Zr2CoO5 (Cmcm)
functional: PBE+U
largest spin moment on one atom: 2.730 μB

NbVO4 (Cmmm), +3% biaxial strain in the (001) plane
functional: HSEsol
largest spin moment on one atom: 1.830 μB

IrBiBa2O6 (Fm-3m)
functional: DFT (PBE)
largest spin moment on one atom: 1.160 μB

CdMn2ZnTe4 (Cm), +1% biaxial strain in the (001) plane
functional: DFT (PBEsol)
largest spin moment on one atom: 4.270 μB
energy relative to the unstrained cell: 0.836 meV/atom
mean in-plane stress, positive in tension: 0.519 GPa

Fe4InAgO8 (F-43m)
functional: DFT (PBE)
remark: not the ground state; doubtful
largest spin moment on one atom: 3.708 μB

FeMn2Li3O6 (C2/m)
functional: PBE+U
largest spin moment on one atom: 4.250 μB

Cr2V3Sr5O15 (P-3m1)
functional: r2SCAN meta-GGA
largest spin moment on one atom: 2.660 μB

Y3NiAlS7 (P63), spins ferromagnetic
functional: DFT (PBE)
largest spin moment on one atom: 1.195 μB

MnP2FeO6 (R3), -1.5% biaxial strain in the (0001) plane, other dimensions held
functional: DFT (PBE)
largest spin moment on one atom: 3.890 μB
energy relative to the unstrained cell: 2.059 meV/atom
mean in-plane stress, positive in tension: -1.441 GPa

FeCd2SiO5 (P4/nmm)
functional: r2SCAN meta-GGA
largest spin moment on one atom: 3.670 μB

Gd2Lu2C7 (P21/c)
functional: PBE+U
largest spin moment on one atom: 6.870 μB

Co4HfAs2 (Pmn21)
functional: DFT (PBE)
largest spin moment on one atom: 0.880 μB

FeMg3Si2O8 (Pmc21), +2% biaxial strain in the (001) plane
functional: r2SCAN meta-GGA
largest spin moment on one atom: 3.661 μB
mean in-plane stress, positive in tension: 5.634 GPa

Mn5O8 (C2/m)
functional: HSEsol
largest spin moment on one atom: 4.382 μB
experiment: ordered moment 3.8 μB (for Mn, 9 K, neutron powder diffraction)

CoBa2B6O12 (R-3)
functional: PBE+U
largest spin moment on one atom: 2.770 μB

cubic perovskite calcium manganite, at 7.5 GPa
functional: DFT (PBE)
largest spin moment on one atom: 2.597 μB
experiment: CaMnO3 (Pnma) at ambient pressure: ordered moment 2.6 μB (for Mn)